Q: What does LDA give for tetragonal CaSr<sub>2</sub>SbBrCl<sub>2</sub> in P4/mmm, No. 123 (remark: doubtful: it includes the strain energy of another functional's geometry)?
A: The formation energy is -1.98 eV per atom.

Q: What does PET-OMAD-S (machine-learned potential) give for tetragonal In<sub>4</sub>P<sub>2</sub>AsSb in I-4, No. 82 (remark: without LO-TO splitting)?
A: The highest zone-center phonon is 311 cm⁻¹.

Task: estimate the r2SCAN result for IrPt3 in Pmmm.
Answer: density 21.50 g/cm³, mean distance to the nearest neighbour 2.732 Å, lattice constant a 2.784 Å, lattice constant b 3.891 Å, lattice constant c 5.544 Å and mean distance from the Pt site to its 12 nearest neighbours 2.773 Å

Q: What does r2SCAN+D3(BJ) give for Hf4S5Te3 in Pm (+0.8% uniaxial strain along [100])?
A: The volume is 26.1 Å³ per atom.

Q: What does r2SCAN+SOC give for monoclinic SnCsFBr<sub>2</sub> in P2<sub>1</sub>/m, No. 11 (under 1.5 GPa pressure)?
A: The calculated band gap is 3.14 eV.

Q: What does HSE06 give for LaCo2SiGe in I4mm?
A: The calculated band gap is 0.00 eV.

Task: estimate the optPBE-vdW result for Cu2MnZrSe4 in Fmm2.
Answer: calculated band gap 1.01 eV

Task: estimate the BEEF-vdW result for Al2GaPO7 in Cm.
Answer: transverse speed of sound in a polycrystal 4.443 km/s and elastic Debye temperature 668.4 K

Task: estimate the PBEsol result for InGa2AlSb4 in P-42m.
Answer: shear modulus (Hill average) 25.95 GPa, Young's modulus (Hill average) 66.08 GPa, elastic constant C11 72.60 GPa, elastic constant C12 35.98 GPa, elastic constant C13 36.53 GPa and elastic constant C33 74.51 GPa

Task: estimate the r2SCAN result for LiNbO3-type ZnGeO3 in R3c.
Answer: volume 9.5 Å³ per atom

Task: estimate the r2SCAN result for tetragonal Sn<sub>4</sub>CdSe<sub>5</sub> in I4/m, No. 87.
Answer: bulk modulus 48 GPa

Q: What does r2SCAN+rVV10 give for orthorhombic ZnHgMg<sub>2</sub>Te<sub>4</sub> in Pmm2, No. 25?
A: The hole mass (harmonic mean over directions) is 0.320 m_e.

Task: estimate the RS-DDH result for trigonal PtSn<sub>2</sub>Zr<sub>2</sub>S<sub>10</sub> in P-3m1, No. 164 (under 1.5 GPa pressure).
Answer: calculated band gap 1.11 eV

Q: What does LDA give for orthorhombic WTa in Cmme, No. 67?
A: The density of states within about 0.2 eV of the Fermi level is 0.685 states/eV per atom and the mean Fermi velocity is 5.932 10⁵ m/s.

Task: estimate the N12 result for cubic IrAsSe in P2<sub>1</sub>3, No. 198.
Answer: static dielectric constant 21.4

Q: What does r2SCAN give for monoclinic Mo<sub>2</sub>ZrO<sub>8</sub> in C2/c, No. 15 (uniaxially strained by +2% along [100])?
A: The longest distance from Mo to its first shell of neighbours is 2.072 Å and the mean transverse strain is -0.991 %.

Task: estimate the r2SCAN result for hexagonal Ag<sub>3</sub>Ti in P6<sub>3</sub>/mmc, No. 194 ((0001) biaxial strain, ε = +1%).
Answer: magnetic moment 0.41 μB per atom

Task: estimate the MACE-MPA-0 (machine-learned potential) result for trigonal Ga<sub>2</sub>Pd<sub>2</sub>YLa in P-3m1, No. 164.
Answer: shear modulus (Hill average) 23.22 GPa, Young's modulus (Hill average) 62.85 GPa, elastic constant C11 126.5 GPa, elastic constant C12 78.61 GPa, elastic constant C13 49.38 GPa and elastic constant C33 75.57 GPa

Task: estimate the r2SCAN result for YTiN2 in C2/m.
Answer: lattice constant a 5.536 Å, lattice constant b 3.196 Å, lattice constant c 5.615 Å, density 5.834 g/cm³, mean distance to the nearest neighbour 2.227 Å and mean distance from Ti to its 6 nearest neighbours 2.177 Å

Q: What does LDA give for cubic AlCo<sub>4</sub>Nb in F-43m, No. 216 (uniaxially strained by -0.75% along [001])?
A: The density of states within about 0.2 eV of the Fermi level is 1.166 states/eV per atom, the energy relative to the unstrained cell is 0.495 meV/atom and the uniaxial stress, positive in tension is -1.725 GPa.

Q: What does AM05 give for rhombohedral BiCa<sub>3</sub>Ba<sub>3</sub>Sb<sub>2</sub>H<sub>3</sub> in R32, No. 155?
A: The volume is 28.0 Å³ per atom.

Task: estimate the HSE06 result for monoclinic PbSrBa<sub>2</sub>TeS<sub>3</sub> in Pm, No. 6 (remark: doubtful: it includes the strain energy of another functional's geometry).
Answer: energy of mixing from Ba2SrPbTe4 and Ba2SrPbS4 in the P2/m structure 26.78 meV/atom

Task: estimate the PBEsol result for tetragonal ZrTi<sub>2</sub>Mg<sub>2</sub> in I4/mmm, No. 139.
Answer: lowest optical phonon at the zone centre (negative if imaginary) 114.1 cm⁻¹

Q: What does PBEsol give for rhombohedral GaInO<sub>3</sub> in R32, No. 155 (remark: without LO-TO splitting)?
A: The highest zone-center phonon is 622 cm⁻¹.

Q: What does r2SCAN give for InP ((110) biaxial strain, ε = -0.75%)?
A: The calculated band gap is 1.06 eV.
Experimentally, unstrained InP (cubic (-43m), F-43m) has a band gap of 1.35 eV.

Task: estimate the PBEsol result for monoclinic Sn<sub>4</sub>S<sub>2</sub>SeTe in C2/m, No. 12.
Answer: formation energy -0.40 eV per atom

Q: What does PBEsol give for SnPbSi2O8 in C2/m (remark: doubtful)?
A: The static dielectric constant is 16.7.

Q: What does HSE06 give for triclinic Al<sub>2</sub>BaSiSe<sub>6</sub> in P1, No. 1?
A: The calculated band gap is 3.30 eV.

Q: What does LDA give for CuO in F-43m (remark: without LO-TO splitting)?
A: The highest zone-center phonon is 384 cm⁻¹.
In experiments on CuO (monoclinic tenorite, C2/c), the highest zone-centre phonon is 633.5 cm⁻¹ (powder, in situ Raman).

Q: What does HSE06 give for rhombohedral SnCdPb<sub>2</sub>Te<sub>4</sub> in R3m, No. 160?
A: The calculated band gap is 0.53 eV.

Q: What does r2SCAN give for α-SnS (uniaxially strained by -1% along [001])?
A: The lowest optical phonon at the zone centre (negative if imaginary) is 37.85 cm⁻¹, the mean lattice thermal conductivity at 300 K is 2.629 W/(m K) and the mean lattice thermal conductivity at 300 K with a single isotope of each element is 2.697 W/(m K).
In the lab, unstrained SnS (Pnma) shows a thermal conductivity of 2.42 W/(m K) (single crystal, 300 K, light flash and DSC).

Task: estimate the HSE06 result for cubic Hf3N4 in I-43d (+3% uniaxial strain along [110], other dimensions held).
Answer: calculated smallest direct gap 1.962 eV
As measured, unstrained Hf3N4 (cubic (c-Hf3N4), I-43d) has a band gap of 1.8 eV.